{"compound": "silver fluoride (Ag2F9)", "space_group": "#150", "method": "GGA-PBE", "maximum on-site magnetic moment [μ_B]": 0.14, "saturation magnetic polarisation Js [T]": 0.06, "Fermi-level spin polarization magnitude [%]": 99, "lowest energy among non-FM spin configurations, referenced to FM [meV per magnetic atom]": 28}
{"compound": "Ra3FeO5", "space_group": "I422", "method": "r²SCAN", "maximum on-site magnetic moment [μ_B]": 2.83, "saturation magnetic polarisation Js [T]": 0.00, "lowest energy among non-FM spin configurations, referenced to FM [meV per magnetic atom]": -2}
{"compound": "KMn2O4", "space_group": "P21/m", "method": "r²SCAN", "maximum on-site magnetic moment [μ_B]": 3.20, "saturation magnetic polarisation Js [T]": 0.00, "lowest energy among non-FM spin configurations, referenced to FM [meV per magnetic atom]": -31}
{"compound": "sodium nickel oxide (NaNiO2)", "space_group": "#13", "method": "r2SCAN+U", "maximum on-site magnetic moment [μ_B]": 1.67, "saturation magnetic polarisation Js [T]": 0.00, "lowest energy among non-FM spin configurations, referenced to FM [meV per magnetic atom]": -1.4, "measured": "NaNiO2 (monoclinic Jahn-Teller distorted layered structure, C2/m): ordered moment 1 μB (powder, for Ni, neutron diffraction)"}
{"compound": "manganese cobalt arsenide (MnCoAs)", "space_group": "#62", "method": "GGA-PBE", "maximum on-site magnetic moment [μ_B]": 2.98, "saturation magnetic polarisation Js [T]": 0.94, "Fermi-level spin polarization magnitude [%]": 42, "lowest energy among non-FM spin configurations, referenced to FM [meV per magnetic atom]": 106}
{"compound": "silver iron oxide (AgFeO3)", "space_group": "#167", "method": "r²SCAN", "maximum on-site magnetic moment [μ_B]": 2.84, "saturation magnetic polarisation Js [T]": 0.97, "Fermi-level spin polarization magnitude [%]": 64, "lowest energy among non-FM spin configurations, referenced to FM [meV per magnetic atom]": 48}
{"compound": "manganese technetium chloride (MnTcCl6)", "space_group": "#149", "method": "r2SCAN+U", "maximum on-site magnetic moment [μ_B]": 4.46, "saturation magnetic polarisation Js [T]": 0.00, "lowest energy among non-FM spin configurations, referenced to FM [meV per magnetic atom]": -16}
{"compound": "KMnO2", "space_group": "Pmc21", "method": "r2SCAN+U+rVV10", "maximum on-site magnetic moment [μ_B]": 3.32, "saturation magnetic polarisation Js [T]": 0.00, "lowest energy among non-FM spin configurations, referenced to FM [meV per magnetic atom]": -49}